Simulation summary

[r²SCAN0] rock-salt lead sulfide, (111) biaxial strain, ε = -1%: calculated energy band gap = 1.46 eV; vs measured: unstrained PbS (Fm-3m): band gap 0.4 eV (298 K)
[PBEsol] La2Ni2O3N (Fmmm, no. 69): density of states within about 0.2 eV of the Fermi energy = 0.536 states/eV per atom, spin polarization near E_F = -9.95 %, highest spin magnetic moment among all atomic sites = 0.176 μ_B
[PBEsol] copper(II) sulfide (CuS) (P63mc, no. 186), (0001) biaxial strain, ε = -2.4% (remark: without LO-TO splitting): highest phonon wavenumber at q = 0 (without LO–TO splitting) = 339 cm-1; vs measured: CuS (P63/mmc): highest zone-centre phonon 475 cm⁻¹ (film, Raman spectroscopy)
[AM05] SbSO (I4/mmm, no. 139), -2% uniaxial strain parallel to [110] (remark: without LO-TO splitting): highest phonon wavenumber at q = 0 (without LO–TO splitting) = 503 cm-1
[WC] YScIn2N4 (I-4m2, no. 119): CBM effective mass = 0.18 m_0
[LDA] Li5PS (P4/mmm, no. 123): CBM effective mass = 0.51 m_0
[PET-OMat-S (machine-learned potential)] V4AgAlC2 (P-6m2, no. 187): volume = 12.4 Å³ per atom
[HSE06] BaNiO3 (P63mc): calculated minimum vertical band gap = 3.281 eV